Relaxed structures from a DFT study of interstitial Ta in Sc2O3 (Ia-3)

They can include metastable forms and reference structures, such as a clean host or a free molecule. Learned potentials proposed many of the starting structures, and made any amorphous part.

A periodic cell (O48Sc32Ta, charge +3, net moment 2 μB), relaxed in HSE06 with forces of up to 0.22 eV/Å left:
81
Lattice="0 0 -9.8336 0 9.8336 0 9.8336 0 0" pbc="T T T"
Sc 7.35 6.988 -9.825
O 3.331 1.254 -8.852
O 6.306 3.628 -8.887
O 1.394 6.18 -8.874
O 8.396 8.491 -8.854
Ta 1.168 1.214 -8.684
O 8.962 1.39 -8.539
O 0.946 3.317 -8.537
O 3.636 3.992 -8.48
O 5.875 6.296 -8.533
O 4.02 8.413 -8.519
O 1.325 8.963 -8.504
O 6.192 0.962 -8.446
O 8.56 5.821 -8.435
Sc 4.921 2.477 -7.704
Sc 9.825 7.338 -7.705
Sc 6.996 4.928 -7.372
Sc 7.713 9.825 -7.353
Sc 2.134 4.928 -7.346
Sc 3.032 9.657 -7.238
Sc 4.978 7.324 -6.996
Sc 9.647 2.664 -6.822
O 1.297 0.997 -6.594
O 3.627 5.832 -6.311
O 6.232 8.896 -6.299
O 4.001 1.333 -6.201
O 5.83 3.52 -6.209
O 8.465 4.091 -6.203
O 0.95 6.313 -6.205
O 8.91 8.465 -6.207
O 8.44 1.336 -5.841
O 1.331 3.645 -5.837
O 6.312 6.207 -5.844
O 3.623 8.474 -5.774
Sc 2.491 2.135 -4.93
Sc 7.319 2.841 -4.859
Sc 4.921 4.921 -4.911
Sc 9.831 4.976 -4.862
Sc 2.473 7.003 -4.908
Sc 7.383 7.726 -4.909
Sc 4.967 9.829 -4.874
Sc 9.807 9.819 -4.904
O 6.302 1.303 -3.963
O 3.519 3.623 -4.008
O 8.445 6.225 -3.954
O 1.401 8.563 -4.031
O 0.965 1.396 -3.672
O 8.893 3.544 -3.613
O 3.99 6.306 -3.626
O 5.884 8.444 -3.618
O 3.629 0.945 -3.539
O 6.203 3.989 -3.52
O 1.307 5.874 -3.531
O 8.567 8.918 -3.52
Sc 0.012 7.352 -2.856
Sc 4.916 2.464 -2.827
Sc 6.986 0.01 -2.483
Sc 7.718 4.933 -2.453
Sc 2.84 4.958 -2.497
Sc 2.14 9.813 -2.514
Sc 9.817 2.491 -2.146
Sc 4.933 7.379 -2.114
O 8.486 0.986 -1.451
O 4.071 3.609 -1.356
O 1.317 3.989 -1.405
O 6.221 5.878 -1.386
O 0.998 8.368 -1.365
O 3.638 8.902 -1.382
O 5.82 1.397 -1.28
O 8.91 6.327 -1.275
O 1.342 1.259 -0.885
O 8.458 3.636 -0.939
O 3.545 6.217 -0.943
O 6.326 8.56 -0.926
Sc 9.517 9.489 -0.351
Sc 2.607 3.006 -0.131
Sc 7.331 2.14 -0.024
Sc 9.813 4.942 -0.032
Sc 4.96 4.956 -0.009
Sc 2.497 7.701 -0.02
Sc 4.937 9.813 -0.02

A periodic cell (O48Sc32Ta, charge +2, net moment 3 μB), relaxed in HSE06:
81
Lattice="0 0 -9.8336 0 9.8336 0 9.8336 0 0" pbc="T T T"
Sc 7.358 6.989 -9.83
O 3.383 1.268 -8.881
O 6.306 3.627 -8.892
O 1.395 6.186 -8.881
O 8.388 8.489 -8.857
Ta 1.217 1.217 -8.624
O 0.958 3.382 -8.57
O 8.926 1.359 -8.54
O 3.64 3.996 -8.492
O 5.877 6.299 -8.535
O 4.012 8.411 -8.522
O 1.3 8.926 -8.48
O 6.186 0.958 -8.446
O 8.559 5.826 -8.442
Sc 4.915 2.476 -7.717
Sc 9.829 7.347 -7.709
Sc 2.122 4.914 -7.363
Sc 7.01 4.922 -7.374
Sc 7.711 9.827 -7.354
Sc 3.004 9.683 -7.251
Sc 4.966 7.331 -6.998
Sc 9.684 2.589 -6.836
O 1.269 0.958 -6.458
O 3.624 5.831 -6.318
O 6.224 8.894 -6.298
O 3.996 1.348 -6.2
O 5.831 3.522 -6.215
O 8.476 4.072 -6.222
O 0.947 6.306 -6.212
O 8.903 8.457 -6.207
O 8.412 1.316 -5.828
O 1.349 3.639 -5.843
O 6.312 6.205 -5.848
O 3.617 8.475 -5.767
Sc 2.476 2.121 -4.925
Sc 7.331 2.84 -4.874
Sc 4.919 4.919 -4.92
Sc 9.829 4.96 -4.882
Sc 2.467 7.008 -4.917
Sc 7.384 7.726 -4.911
Sc 4.957 9.828 -4.879
Sc 9.824 9.822 -4.913
O 6.299 1.304 -3.963
O 3.522 3.623 -4.008
O 8.446 6.22 -3.96
O 1.398 8.558 -4.014
O 0.958 1.395 -3.653
O 8.895 3.541 -3.617
O 3.992 6.311 -3.633
O 5.88 8.445 -3.619
O 3.628 0.947 -3.534
O 6.206 3.991 -3.528
O 1.304 5.876 -3.541
O 8.558 8.909 -3.521
Sc 4.922 2.466 -2.83
Sc 0.01 7.357 -2.849
Sc 6.991 0.009 -2.481
Sc 7.727 4.928 -2.455
Sc 2.841 4.965 -2.509
Sc 2.131 9.828 -2.493
Sc 9.828 2.485 -2.129
Sc 4.929 7.384 -2.112
O 8.489 0.983 -1.452
O 4.072 3.617 -1.363
O 1.318 4.011 -1.427
O 6.221 5.879 -1.394
O 0.984 8.387 -1.35
O 3.633 8.902 -1.382
O 5.826 1.398 -1.28
O 8.909 6.318 -1.282
O 1.36 1.298 -0.914
O 8.458 3.633 -0.937
O 3.541 6.222 -0.945
O 6.319 8.557 -0.93
Sc 9.55 9.549 -0.291
Sc 2.588 3.002 -0.154
Sc 7.348 2.13 -0.01
Sc 9.823 4.926 -0.016
Sc 4.962 4.958 -0.01
Sc 2.486 7.71 -0.012
Sc 4.927 9.822 -0.017

A periodic cell (O48Sc32Ta, charge +1), relaxed in HSE06 with forces of up to 0.18 eV/Å left:
81
Lattice="0 0 -9.8336 0 9.8336 0 9.8336 0 0" pbc="T T T"
Sc 0.029 4.911 -9.828
O 3.533 1.29 -8.91
O 6.277 3.597 -8.947
O 1.462 6.192 -8.906
O 8.419 8.547 -8.849
O 8.906 1.442 -8.555
O 5.915 6.337 -8.564
O 3.971 8.443 -8.564
O 6.208 0.949 -8.457
O 0.961 3.527 -8.538
O 3.642 3.984 -8.457
O 1.324 8.935 -8.493
O 8.567 5.901 -8.415
Sc 4.893 2.442 -7.752
Sc 0.202 7.391 -7.741
Sc 2.815 0.013 -7.389
Sc 7.742 0.175 -7.359
Sc 7.028 4.726 -7.404
Sc 2.124 4.883 -7.373
Ta 7.383 7.366 -7.384
Sc 0.044 2.458 -7.011
Sc 4.735 7.346 -7.024
O 1.296 0.916 -6.308
O 8.563 3.952 -6.306
O 3.612 5.801 -6.272
O 6.204 8.831 -6.348
O 3.975 1.372 -6.227
O 5.862 3.46 -6.209
O 0.966 6.29 -6.203
O 8.851 8.394 -6.2
O 1.404 3.608 -5.853
O 6.35 6.188 -5.914
O 3.473 8.538 -5.855
O 8.492 1.305 -5.817
Sc 2.467 2.085 -4.919
Sc 7.393 2.794 -4.898
Sc 0.018 4.899 -4.916
Sc 4.935 4.89 -4.923
Sc 2.456 6.996 -4.886
Sc 0.007 9.814 -4.908
Sc 4.906 9.822 -4.936
Sc 7.362 7.725 -4.73
O 6.306 1.278 -3.997
O 3.545 3.611 -3.992
O 8.462 6.186 -3.966
O 1.39 8.526 -3.972
O 0.945 1.368 -3.628
O 8.916 3.513 -3.624
O 4.001 6.291 -3.638
O 5.817 8.478 -3.607
O 3.629 0.925 -3.545
O 6.227 3.955 -3.543
O 1.307 5.835 -3.527
O 8.56 8.893 -3.471
Sc 4.916 2.45 -2.83
Sc 0.035 7.359 -2.809
Sc 7.016 0.026 -2.454
Sc 2.834 4.902 -2.468
Sc 7.752 4.872 -2.476
Sc 2.104 9.832 -2.462
Sc 0.017 2.45 -2.102
Sc 4.899 7.373 -2.12
O 6.212 5.842 -1.458
O 8.542 0.945 -1.388
O 1.307 3.973 -1.385
O 3.628 8.897 -1.399
O 5.853 1.388 -1.308
O 3.991 3.53 -1.303
O 8.95 6.255 -1.322
O 0.934 8.444 -1.292
O 3.544 6.208 -0.957
O 6.308 8.545 -0.964
O 1.389 1.29 -0.939
O 8.463 3.622 -0.933
Sc 7.406 7.009 -0.195
Sc 4.921 0.001 -0.015
Sc 9.832 0.01 -0.007
Sc 7.375 2.105 -0.034
Sc 2.472 2.814 -0.011
Sc 4.927 4.919 -0.026
Sc 2.477 7.736 -0.042

A periodic cell (O48Sc32Ta, net moment 1 μB), relaxed in HSE06:
81
Lattice="0 0 -9.8336 0 9.8336 0 9.8336 0 0" pbc="T T T"
Sc 0.013 4.92 -9.832
Sc 0.001 9.829 -9.829
O 3.537 1.289 -8.91
O 6.282 3.58 -8.945
O 1.455 6.189 -8.906
O 8.489 8.533 -8.867
O 8.909 1.436 -8.56
O 3.963 8.445 -8.563
O 6.204 0.955 -8.461
O 0.959 3.524 -8.544
O 3.637 3.972 -8.458
O 8.55 5.881 -8.485
O 5.9 6.263 -8.548
O 1.337 8.929 -8.484
Sc 4.9 2.442 -7.748
Sc 0.166 7.377 -7.736
Sc 2.813 0.017 -7.388
Sc 7.738 0.147 -7.372
Sc 7.03 4.751 -7.392
Sc 2.123 4.882 -7.376
Ta 7.385 7.368 -7.38
Sc 0.036 2.458 -7.015
Sc 4.77 7.356 -7.028
O 1.298 0.928 -6.307
O 8.566 3.945 -6.303
O 3.599 5.804 -6.28
O 6.218 8.853 -6.278
O 3.977 1.375 -6.22
O 5.86 3.462 -6.203
O 0.973 6.288 -6.201
O 8.871 8.472 -6.215
O 1.399 3.611 -5.854
O 6.281 6.2 -5.897
O 3.481 8.544 -5.858
O 8.487 1.319 -5.82
Sc 2.468 2.089 -4.915
Sc 7.39 2.795 -4.898
Sc 0.002 4.916 -4.931
Sc 4.934 4.904 -4.935
Sc 2.459 7 -4.896
Sc 4.922 9.814 -4.932
Sc 9.832 9.817 -4.919
Sc 7.375 7.72 -4.769
O 6.309 1.28 -3.988
O 3.541 3.612 -3.985
O 8.463 6.186 -3.96
O 1.395 8.528 -3.975
O 0.948 1.377 -3.627
O 8.913 3.518 -3.626
O 3.991 6.291 -3.635
O 5.823 8.469 -3.596
O 3.631 0.93 -3.538
O 6.223 3.959 -3.539
O 1.307 5.839 -3.533
O 8.563 8.891 -3.479
Sc 4.918 2.45 -2.826
Sc 0.035 7.361 -2.81
Sc 2.107 0 -2.466
Sc 7.018 0.018 -2.457
Sc 2.828 4.899 -2.465
Sc 7.752 4.881 -2.473
Sc 0.017 2.45 -2.104
Sc 4.9 7.373 -2.12
O 6.206 5.842 -1.453
O 8.546 0.94 -1.391
O 1.305 3.97 -1.392
O 3.628 8.894 -1.397
O 5.856 1.382 -1.304
O 3.988 3.524 -1.303
O 8.947 6.264 -1.335
O 0.945 8.442 -1.295
O 3.541 6.204 -0.956
O 6.306 8.547 -0.971
O 1.395 1.287 -0.945
O 8.46 3.619 -0.942
Sc 7.395 7.013 -0.163
Sc 7.379 2.104 -0.032
Sc 2.467 2.811 -0.015
Sc 4.938 4.917 -0.011
Sc 2.476 7.733 -0.034
Sc 4.934 9.817 0

A periodic cell (O48Sc32Ta, charge -1), relaxed in HSE06 with forces of up to 0.22 eV/Å left:
81
Lattice="0 0 -9.8336 0 9.8336 0 9.8336 0 0" pbc="T T T"
Sc 4.935 4.922 -9.823
Sc 9.825 4.934 -9.828
Sc 4.952 9.797 -9.797
Sc 9.827 9.823 -9.814
O 3.531 1.294 -8.899
O 6.283 3.587 -8.937
O 1.438 6.188 -8.902
O 8.518 8.524 -8.879
O 8.902 1.438 -8.561
O 3.929 8.453 -8.559
O 6.191 0.986 -8.454
O 0.948 3.525 -8.54
O 8.526 5.869 -8.52
O 5.872 6.231 -8.526
O 1.328 8.937 -8.465
O 3.626 3.974 -8.45
Sc 4.899 2.457 -7.741
Sc 0.12 7.355 -7.715
Sc 2.8 0.023 -7.381
Sc 7.716 0.119 -7.394
Sc 7.034 4.797 -7.355
Sc 2.116 4.891 -7.369
Ta 7.379 7.371 -7.369
Sc 0.017 2.458 -7.008
Sc 4.794 7.393 -7.034
O 1.29 0.941 -6.3
O 8.559 3.93 -6.295
O 3.587 5.811 -6.283
O 3.969 1.39 -6.209
O 5.848 3.478 -6.188
O 0.986 6.295 -6.19
O 8.88 8.52 -6.221
O 6.224 8.878 -6.232
O 1.386 3.62 -5.851
O 6.228 6.222 -5.869
O 8.467 1.329 -5.812
O 3.477 8.56 -5.847
Sc 9.798 4.95 -4.951
Sc 2.459 2.101 -4.91
Sc 7.38 2.8 -4.893
Sc 4.92 4.924 -4.934
Sc 2.457 7.008 -4.898
Sc 4.925 9.814 -4.922
Sc 9.815 9.828 -4.925
Sc 7.395 7.715 -4.796
O 6.3 1.289 -3.975
O 3.525 3.62 -3.974
O 1.392 8.541 -3.968
O 8.456 6.19 -3.93
O 0.942 1.39 -3.621
O 8.899 3.529 -3.621
O 3.974 6.299 -3.626
O 5.812 8.466 -3.587
O 3.622 0.94 -3.526
O 6.209 3.967 -3.525
O 1.295 5.85 -3.529
O 8.562 8.902 -3.477
Sc 4.909 2.457 -2.814
Sc 0.024 7.369 -2.799
Sc 2.103 0.006 -2.457
Sc 7.009 0.016 -2.458
Sc 2.814 4.909 -2.458
Sc 7.74 4.898 -2.458
Sc 0.006 2.457 -2.102
Sc 4.892 7.379 -2.116
O 8.54 0.947 -1.391
O 1.294 3.973 -1.39
O 6.187 5.846 -1.44
O 3.621 8.898 -1.386
O 5.85 1.386 -1.295
O 3.975 3.525 -1.294
O 8.938 6.282 -1.33
O 0.941 8.45 -1.289
O 6.293 8.559 -0.988
O 1.39 1.294 -0.94
O 8.449 3.625 -0.941
O 3.523 6.207 -0.947
Sc 7.354 7.033 -0.123
Sc 7.369 2.115 -0.023
Sc 2.458 2.813 -0.006
Sc 2.459 7.74 -0.017

A periodic cell (O48Sc32Ta, charge +2, net moment 1 μB), relaxed in HSE06:
81
Lattice="0 0 -9.8336 0 9.8336 0 9.8336 0 0" pbc="T T T"
O 3.536 1.295 -8.91
O 6.286 3.617 -8.94
O 1.466 6.19 -8.901
O 8.405 8.526 -8.845
O 8.902 1.43 -8.557
O 5.945 6.399 -8.56
O 3.953 8.447 -8.554
O 6.203 0.961 -8.459
O 0.963 3.523 -8.541
O 3.648 3.988 -8.464
O 1.314 8.926 -8.487
O 8.578 5.931 -8.404
Sc 4.894 2.45 -7.745
Sc 0.25 7.373 -7.748
Sc 2.806 0.037 -7.393
Sc 7.723 0.177 -7.376
Sc 7.046 4.722 -7.388
Sc 2.13 4.863 -7.371
Ta 7.386 7.367 -7.382
Sc 0.041 2.45 -7.018
Sc 4.685 7.36 -7.015
O 6.191 8.801 -6.36
O 1.288 0.911 -6.3
O 8.566 3.939 -6.305
O 3.621 5.806 -6.277
O 3.972 1.376 -6.223
O 5.867 3.469 -6.206
O 0.982 6.286 -6.209
O 8.825 8.335 -6.204
O 1.4 3.605 -5.853
O 6.365 6.207 -5.92
O 3.469 8.543 -5.863
O 8.483 1.282 -5.825
Sc 4.896 0.003 -4.925
Sc 2.464 2.09 -4.914
Sc 7.392 2.784 -4.897
Sc 0.018 4.893 -4.917
Sc 4.934 4.881 -4.916
Sc 2.456 6.996 -4.877
Sc 0.013 9.821 -4.898
Sc 7.347 7.712 -4.679
O 6.299 1.276 -3.999
O 3.55 3.615 -3.989
O 8.451 6.185 -3.956
O 1.388 8.522 -3.975
O 0.938 1.361 -3.631
O 8.914 3.51 -3.628
O 4.001 6.288 -3.636
O 5.817 8.48 -3.604
O 3.628 0.927 -3.546
O 6.227 3.955 -3.541
O 1.306 5.835 -3.533
O 8.549 8.88 -3.481
Sc 4.917 2.45 -2.825
Sc 0.047 7.356 -2.812
Sc 2.106 -0.001 -2.465
Sc 7.015 0.044 -2.453
Sc 2.829 4.9 -2.465
Sc 7.755 4.856 -2.477
Sc 0.019 2.449 -2.105
Sc 4.888 7.378 -2.118
O 8.543 0.945 -1.389
O 1.308 3.973 -1.384
O 6.22 5.854 -1.449
O 3.629 8.899 -1.397
O 5.855 1.39 -1.302
O 3.997 3.539 -1.3
O 8.952 6.254 -1.326
O 0.934 8.445 -1.294
O 3.548 6.21 -0.956
O 6.318 8.548 -0.974
O 1.387 1.285 -0.942
O 8.47 3.624 -0.931
Sc 7.422 7.021 -0.251
Sc 2.481 7.737 -0.054
Sc 0.002 0.02 -0.015
Sc 4.918 0.006 -0.013
Sc 7.378 2.115 -0.033
Sc 2.471 2.81 -0.016
Sc 0.04 4.896 -0.005
Sc 4.923 4.913 -0.032

A periodic cell (O48Sc32Ta, charge +5), relaxed in DD-RSH-CAM with forces of up to 0.21 eV/Å left:
81
Lattice="0 0 -9.8336 0 9.8336 0 9.8336 0 0" pbc="T T T"
Sc 7.33 6.966 -9.824
O 6.303 3.631 -8.884
O 1.377 6.2 -8.863
O 8.392 8.46 -8.865
O 3.19 1.335 -8.813
Ta 1.187 1.184 -8.659
O 9.084 1.245 -8.598
O 1.242 9.082 -8.594
O 6.201 0.977 -8.463
O 1.026 3.187 -8.501
O 3.642 4.019 -8.502
O 5.871 6.306 -8.529
O 3.972 8.463 -8.508
O 8.558 5.802 -8.446
Sc 4.949 2.514 -7.683
Sc 9.781 7.287 -7.687
Sc 7 4.934 -7.364
Sc 2.157 4.949 -7.324
Sc 7.698 9.795 -7.339
Sc 3.072 9.677 -7.165
Sc 4.976 7.324 -6.996
Sc 9.676 2.676 -6.767
O 1.337 1.028 -6.654
O 3.628 5.841 -6.303
O 6.231 8.892 -6.297
O 4.021 1.337 -6.197
O 5.841 3.537 -6.212
O 8.473 4.085 -6.207
O 0.956 6.302 -6.207
O 8.903 8.466 -6.207
O 8.464 1.331 -5.868
O 6.307 6.213 -5.852
O 1.338 3.642 -5.819
O 3.632 8.474 -5.756
Sc 2.515 2.155 -4.891
Sc 7.325 2.844 -4.864
Sc 4.934 4.934 -4.905
Sc 9.829 4.977 -4.855
Sc 2.477 7 -4.905
Sc 7.373 7.708 -4.907
Sc 4.984 9.829 -4.862
Sc 9.771 9.803 -4.861
O 6.306 1.311 -3.968
O 3.537 3.626 -3.998
O 8.449 6.222 -3.952
O 1.393 8.557 -4.038
O 0.977 1.376 -3.639
O 8.893 3.542 -3.608
O 3.988 6.306 -3.626
O 5.887 8.448 -3.617
O 3.632 0.955 -3.537
O 6.214 3.987 -3.533
O 1.311 5.871 -3.534
O 8.562 8.908 -3.501
Sc 0.016 7.33 -2.873
Sc 4.934 2.476 -2.839
Sc 2.153 9.778 -2.553
Sc 6.967 0.015 -2.509
Sc 7.708 4.932 -2.467
Sc 2.844 4.975 -2.516
Sc 9.796 2.5 -2.142
Sc 4.933 7.372 -2.131
O 8.461 0.975 -1.448
O 4.083 3.631 -1.364
O 1.332 3.971 -1.375
O 6.223 5.887 -1.391
O 0.975 8.391 -1.378
O 3.634 8.902 -1.373
O 5.803 1.393 -1.282
O 8.909 6.339 -1.278
O 8.468 3.633 -0.937
O 3.542 6.229 -0.947
O 6.34 8.561 -0.931
O 1.247 1.24 -0.76
Sc 9.415 9.414 -0.426
Sc 2.674 3.068 -0.161
Sc 7.288 2.152 -0.06
Sc 9.803 4.978 -0.069
Sc 4.978 4.984 -0.01
Sc 2.502 7.697 -0.044
Sc 4.979 9.77 -0.037

A periodic cell (O48Sc32Ta, charge +4, net moment 1 μB), relaxed in DD-RSH-CAM with forces of up to 0.17 eV/Å left:
81
Lattice="0 0 -9.8336 0 9.8336 0 9.8336 0 0" pbc="T T T"
Sc 7.341 6.978 -9.819
O 6.301 3.631 -8.883
O 1.386 6.181 -8.864
O 3.209 1.293 -8.844
O 8.39 8.473 -8.844
Ta 1.126 1.125 -8.714
O 6.183 0.975 -8.454
O 8.994 1.34 -8.534
O 0.997 3.208 -8.546
O 3.639 4.001 -8.5
O 5.873 6.3 -8.528
O 3.995 8.45 -8.509
O 1.305 8.993 -8.499
O 8.561 5.81 -8.442
Sc 4.93 2.501 -7.689
Sc 9.802 7.307 -7.688
Sc 7.003 4.932 -7.365
Sc 2.151 4.929 -7.338
Sc 7.693 9.812 -7.336
Sc 3.035 9.674 -7.188
Sc 4.975 7.33 -6.997
Sc 9.674 2.651 -6.804
O 1.294 0.996 -6.631
O 3.627 5.837 -6.307
O 6.229 8.894 -6.289
O 4.002 1.34 -6.2
O 5.838 3.532 -6.212
O 8.475 4.076 -6.211
O 0.957 6.3 -6.208
O 8.9 8.466 -6.205
O 8.45 1.33 -5.845
O 1.34 3.639 -5.838
O 6.308 6.213 -5.849
O 3.628 8.474 -5.763
Sc 2.502 2.15 -4.91
Sc 7.331 2.843 -4.865
Sc 4.931 4.931 -4.908
Sc 9.831 4.973 -4.866
Sc 2.475 7.002 -4.907
Sc 7.38 7.716 -4.905
Sc 4.974 9.83 -4.867
Sc 9.79 9.812 -4.885
O 6.301 1.311 -3.966
O 3.533 3.626 -4.002
O 8.454 6.226 -3.951
O 1.398 8.56 -4.029
O 0.975 1.385 -3.658
O 8.895 3.55 -3.61
O 3.991 6.308 -3.626
O 5.888 8.453 -3.613
O 3.632 0.956 -3.539
O 6.214 3.99 -3.531
O 1.312 5.873 -3.539
O 8.566 8.911 -3.508
Sc 0.021 7.34 -2.861
Sc 4.933 2.474 -2.837
Sc 6.979 0.02 -2.499
Sc 7.717 4.935 -2.46
Sc 2.843 4.974 -2.509
Sc 2.152 9.801 -2.532
Sc 9.813 2.503 -2.147
Sc 4.935 7.379 -2.123
O 8.474 0.995 -1.45
O 4.077 3.628 -1.365
O 1.331 3.994 -1.389
O 6.227 5.888 -1.386
O 0.996 8.388 -1.366
O 3.635 8.9 -1.373
O 5.811 1.397 -1.28
O 8.912 6.331 -1.274
O 8.467 3.634 -0.939
O 3.551 6.229 -0.945
O 6.332 8.565 -0.928
O 1.341 1.304 -0.846
Sc 9.438 9.437 -0.402
Sc 2.652 3.034 -0.166
Sc 7.307 2.151 -0.038
Sc 4.973 4.974 -0.009
Sc 9.813 4.954 -0.049
Sc 2.504 7.692 -0.027
Sc 4.955 9.79 -0.027

A periodic cell (O48Sc32Ta, charge +3, net moment 2 μB), relaxed in DD-RSH-CAM:
81
Lattice="0 0 -9.8336 0 9.8336 0 9.8336 0 0" pbc="T T T"
Sc 7.348 6.988 -9.823
O 6.299 3.624 -8.884
O 1.387 6.185 -8.87
O 8.404 8.49 -8.86
O 3.338 1.256 -8.847
Ta 1.167 1.216 -8.682
O 6.195 0.966 -8.453
O 8.957 1.39 -8.53
O 0.946 3.328 -8.534
O 3.633 3.991 -8.486
O 5.876 6.291 -8.529
O 4.02 8.418 -8.517
O 1.335 8.959 -8.509
O 8.557 5.825 -8.44
Sc 4.923 2.478 -7.702
Sc 9.824 7.337 -7.704
Sc 6.998 4.93 -7.37
Sc 7.712 9.827 -7.353
Sc 2.134 4.928 -7.345
Sc 3.033 9.658 -7.238
Sc 4.978 7.325 -6.997
Sc 9.649 2.665 -6.82
O 1.302 1.003 -6.593
O 3.624 5.833 -6.305
O 6.236 8.894 -6.294
O 4.002 1.329 -6.202
O 5.833 3.526 -6.211
O 8.462 4.086 -6.201
O 0.954 6.307 -6.209
O 8.906 8.473 -6.215
O 8.444 1.337 -5.84
O 1.328 3.642 -5.836
O 6.307 6.209 -5.847
O 3.625 8.471 -5.779
Sc 2.493 2.136 -4.928
Sc 7.32 2.841 -4.859
Sc 4.923 4.922 -4.91
Sc 9.829 4.975 -4.864
Sc 2.474 7.003 -4.907
Sc 7.382 7.724 -4.911
Sc 4.968 9.827 -4.874
Sc 9.803 9.819 -4.903
O 6.296 1.305 -3.962
O 3.526 3.619 -4.005
O 8.449 6.228 -3.953
O 1.395 8.559 -4.029
O 0.969 1.387 -3.669
O 8.89 3.549 -3.61
O 3.987 6.302 -3.624
O 5.886 8.448 -3.615
O 3.626 0.949 -3.544
O 6.206 3.986 -3.525
O 1.308 5.876 -3.537
O 8.562 8.913 -3.528
Sc 0.012 7.349 -2.855
Sc 4.92 2.466 -2.825
Sc 6.986 0.011 -2.485
Sc 7.718 4.931 -2.454
Sc 2.838 4.96 -2.499
Sc 2.141 9.81 -2.517
Sc 9.817 2.491 -2.146
Sc 4.932 7.377 -2.115
O 8.484 0.979 -1.445
O 4.062 3.611 -1.357
O 1.32 3.989 -1.4
O 6.224 5.88 -1.382
O 0.991 8.375 -1.368
O 3.631 8.898 -1.376
O 5.822 1.39 -1.282
O 8.905 6.319 -1.279
O 1.335 1.266 -0.891
O 8.464 3.629 -0.943
O 3.55 6.22 -0.945
O 6.319 8.555 -0.932
Sc 9.529 9.499 -0.341
Sc 2.606 3.002 -0.13
Sc 7.331 2.141 -0.024
Sc 9.813 4.941 -0.032
Sc 4.962 4.957 -0.01
Sc 2.497 7.701 -0.02
Sc 4.938 9.809 -0.019

A periodic cell (O48Sc32Ta, charge +2, net moment 3 μB), relaxed in DD-RSH-CAM with forces of up to 0.12 eV/Å left:
81
Lattice="0 0 -9.8336 0 9.8336 0 9.8336 0 0" pbc="T T T"
Sc 7.358 6.991 -9.832
O 3.395 1.272 -8.882
O 6.3 3.624 -8.89
O 1.388 6.189 -8.881
O 8.399 8.49 -8.864
Ta 1.22 1.22 -8.621
O 0.957 3.394 -8.566
O 6.189 0.959 -8.453
O 8.923 1.358 -8.532
O 3.637 3.993 -8.497
O 5.88 6.294 -8.533
O 4.011 8.421 -8.519
O 1.308 8.922 -8.481
O 8.555 5.831 -8.446
Sc 4.918 2.475 -7.716
Sc 9.831 7.349 -7.709
Sc 2.123 4.917 -7.364
Sc 7.012 4.921 -7.374
Sc 7.712 9.829 -7.356
Sc 3.002 9.688 -7.252
Sc 4.965 7.332 -7.002
Sc 9.689 2.587 -6.838
O 1.273 0.957 -6.447
O 3.621 5.835 -6.312
O 6.227 8.891 -6.293
O 3.994 1.343 -6.203
O 5.836 3.528 -6.218
O 8.478 4.06 -6.222
O 0.949 6.301 -6.214
O 8.899 8.462 -6.211
O 6.305 6.207 -5.852
O 8.423 1.319 -5.829
O 1.344 3.636 -5.845
O 3.618 8.478 -5.779
Sc 2.475 2.121 -4.922
Sc 7.332 2.836 -4.875
Sc 4.917 4.918 -4.922
Sc 9.829 4.958 -4.883
Sc 2.468 7.011 -4.918
Sc 7.383 7.724 -4.912
Sc 4.957 9.828 -4.881
Sc 9.825 9.82 -4.912
O 6.293 1.305 -3.96
O 3.528 3.62 -4.004
O 8.452 6.221 -3.961
O 1.393 8.553 -4.009
O 0.959 1.388 -3.65
O 8.892 3.546 -3.613
O 3.988 6.305 -3.631
O 5.88 8.452 -3.618
O 3.626 0.949 -3.539
O 6.208 3.987 -3.535
O 1.305 5.879 -3.546
O 8.554 8.904 -3.528
Sc 4.922 2.466 -2.827
Sc 0.008 7.357 -2.847
Sc 6.993 0.008 -2.482
Sc 7.725 4.927 -2.456
Sc 2.837 4.964 -2.508
Sc 2.131 9.829 -2.492
Sc 9.829 2.484 -2.127
Sc 4.928 7.383 -2.114
O 8.49 0.975 -1.441
O 4.06 3.617 -1.36
O 1.322 4.01 -1.417
O 6.222 5.879 -1.389
O 3.628 8.899 -1.378
O 5.831 1.393 -1.284
O 8.905 6.311 -1.286
O 0.976 8.397 -1.35
O 1.359 1.306 -0.918
O 8.462 3.628 -0.941
O 3.546 6.225 -0.948
O 6.313 8.553 -0.935
Sc 9.557 9.556 -0.284
Sc 2.586 3 -0.149
Sc 7.35 2.131 -0.009
Sc 9.82 4.927 -0.016
Sc 4.961 4.958 -0.01
Sc 2.485 7.712 -0.011
Sc 4.928 9.822 -0.02
